First-principles data

compound	space group	system	functional	remark	average volume per atom [Å^3/atom]	observed
MgPtAgGa	F-43m	-	PET-OMAD-S (machine-learned potential)	-	16	-
Sr3CoFe2O6	P4/mmm	-	PBE	-	13	-
W2MoReS8	P-6m2	-	GFN1-xTB (tight binding)	doubtful: it relaxed to a cell whose proportions differ from the given one's by over 8%	17	-
Mg5HgSTe2Se3	Cm	+2.4% equibiaxial strain in (100)	PET-MAD-S 1.6 (machine-learned potential)	-	29	-
CoNi7Ge4Si4	Pm	+1% equibiaxial strain in (010)	r2SCAN	-	13	-
HfSiC2	R3m	+3% equibiaxial strain in (0001)	PBEsol	-	14	-
Sn3GeO8	Immm	-	PBEsol	-	12	-
NiAs-type CrTe	P63/mmc	-	PET-OMat-S (machine-learned potential)	not the ground state	23	volume = 21.31 Å³/atom (diffraction)
MoReS2Te2	P3m1	-	PBE+D3(BJ)	-	20	-
HTlO2	Pa-3	-	LAK	-	11	-
calcite-type NiCO3	-	-	PBE	not the ground state	9	volume = 8.98 Å³/atom (diffraction)
hcp Cd	-	-1.5% equibiaxial strain in (10-10)	CHGNet 0.3.0 (machine-learned potential)	-	23	unstrained Cd (P63/mmc): volume = 21.59 Å³/atom (diffraction)